First-principles data

| crystal | lab value | theory | computed lowest direct bandgap [eV] |
|---|---|---|---|
| wurtzite LiCl | LiCl (Fm-3m): band gap = 9.4 eV | HSE06 | 7.35 |